The (010) surface of FeCoB in Pbcm (5.0 Å film) was studied in DFT-PBE, where its work function equals 3.80 eV.
A (001)-oriented slab of GeO₂ (thickness ≈ 9 Å, Te substituted for the outermost O) was studied in DFT-PBE, where its density of electronic states g(E) within roughly 0.2 eV on either side of the Fermi level equals 0.377 states/eV per atom.
Within DFT-PBE, Na₄H₃F (110) in P4/mmm (9.5 Å slab) (remark: doubtful: it includes the strain energy of another functional's geometry) is found to have a γ_surf of 0.21 J/m^2.
Within DFT-PBE, TaW₂N₃ (101̄0) in P6̄2c (4.3 Å slab) is found to have a γ_surf of 2.35 J/m^2.
Within DFT-PBE, rock-salt PbTe in Fm-3m is found to have a polycrystalline longitudinal elastic wave velocity vl of 3.009 km s⁻¹, a transverse sound velocity vt of the polycrystalline aggregate of 1.748 km s⁻¹ and a θD from the mean sound velocity of 176.0 K. Experiment gives it a longitudinal speed of sound of 2910 m/s, or 2.91 km/s (300 K, ultrasonic pulse-echo), a transverse speed of sound of 1600 m/s (NaCl type) and a Debye temperature of 168 K (rocksalt, single crystal, calorimetric, thermal relaxation calorimetry).
TiNiSi₄ (112̄0) in R3̄m (7.3 Å slab) was studied in DFT (LDA), where its work function equals 4.76 eV.
A freestanding sheet of SnSSe in P3m1 (3L) was studied in hybrid DFT (HSE06), where its calculated minimum vertical band gap equals 1.897 eV.
Within DFT (LDA), delta′-Ti₂N is found to have an atomic volume of 12.0 A^3/atom. In experiments on it, the volume is 12.58 Å³/atom (diffraction).
LaY₃O₄I₄ in I4mm was studied in PBE+D3(BJ), where its ρ equals 5.641 g/cc, its average nearest-neighbor distance equals 2.624 Å, its a equals 5.615 Å, its lattice parameter c equals 18.24 Å, its average bond length from La to its 4 closest atoms equals 2.376 Å and its average bond length from Y to its 4 closest atoms equals 2.247 Å.
wurtzite AlAs in P6₃mc was studied in GLLB-SC, where its calculated band gap Eg equals 2.94 eV. As measured, AlAs (F-43m) has a band gap of 2.16 eV (approximate).
Within DFT-PBEsol, the (001) surface of TaVO5 in P21/m (12.4 Å film) is found to have a CBM depth below vacuum of 5.40 eV.
The (11-20) surface of Cu6Zn in R-3m (5.1 Å film) was studied in WC (remark: doubtful: it includes the strain energy of another functional's geometry), where its γ_surf equals 2.16 J/m^2.
Mg₂Zn₂SnSiO₈ in Imm2 was studied in MACE-MPA-0+D3(BJ) (machine-learned potential), where its atomic volume equals 10.8 A^3/atom.
Within PBE+D3, InGaS2 in R3m is found to have a reciprocal of the direction-averaged inverse hole effective mass of 0.295 m0.
Mo at a substitutional site in bcc Fe in Im3̄m (1 out of 32) was studied in DFT-PBE (remark: doubtful), where its density of electronic states g(E) within roughly 0.4 eV on either side of the Fermi level equals 0.850 states/eV per atom, its spin polarization around the Fermi energy equals 25.85 %, its total spin magnetic moment of the cell equals 67.12 μ_B and its maximum site-projected spin moment equals 2.451 μ_B.
A F substitutional on O in CaRh₂O₄ in Fd3̄m (F doping level: 6.25%) was studied in PW91, where its total spin magnetic moment of the cell equals 0.988 μ_B and its maximum site-projected spin moment equals 0.307 μ_B.
A freestanding sheet of WS₂ in P6₃/mmc (1L nanosheet) was studied in HSE03, where its CBM depth below vacuum equals 3.71 eV. Experimentally, WS2 (R3m) has an electron affinity of 3.62 eV (film, 1 layer, inverse photoemission with UPS).
Within PET-OMat-S (machine-learned potential), Sr₇CaIn₂Bi₂ in Fmm2 is found to have a modulus of rigidity (Hill average) of 10.65 GPa, an E_Hill of 27.49 GPa, a highest phonon frequency at q = 0 for the cell used in the calculation of 162.5 cm-1, an enthalpy of mixing ΔH_mix from the P4mm end members Ca₄InBi and Sr₄InBi of -10.88 meV atom⁻¹, a Poisson's ratio (Voigt–Reuss–Hill average) of 0.290 and a polycrystalline longitudinal elastic wave velocity vl of 2.844 km s⁻¹.
Within DFT-PBE, the (001) surface of FeMoSi2 in P21 (14.0 Å film) is found to have a density of electronic states g(E) within roughly 0.2 eV on either side of the Fermi level of 0.841 states/eV per atom, a spin polarization around the Fermi energy of -12.86 % and a maximum site-projected spin moment of 1.531 μ_B.
Within DFT-PBEsol, a neutral Mo vacancy in A15 Mo3Pt in Pm-3n (32-atom cell) is found to have a density of electronic states g(E) within roughly 0.4 eV on either side of the Fermi level of 0.986 states/eV per atom.
Within rev-vdW-DF2, a vanadium substitutional on W in WMoO₆ in Pm (1 out of 4) is found to have an a of 3.801 Å, a b lattice parameter of 3.727 Å, a lattice parameter c of 7.350 Å, a ⟨dNN⟩ (dopant site, 5-fold coordination) of 1.848 Å and a ΔV/V (per-atom volumes) of -0.583 %.
Within DFT (LDA), ScTaC₂ (112̄0) in R3̄m (4.8 Å slab) (remark: doubtful: it includes the strain energy of another functional's geometry) is found to have a γ_surf of 3.78 J/m^2.
SnGeSb₂ in R3m was studied in revTPSS (remark: doubtful), where its density of electronic states g(E) within roughly 0.4 eV on either side of the Fermi level equals 0.335 states/eV per atom.
A neutral vacant Pd site in BiPd in P6₃/mmc (periodic cell with 32 atoms) was studied in DFT (r2SCAN), where its density of electronic states g(E) within roughly 0.4 eV on either side of the Fermi level equals 0.465 states/eV per atom.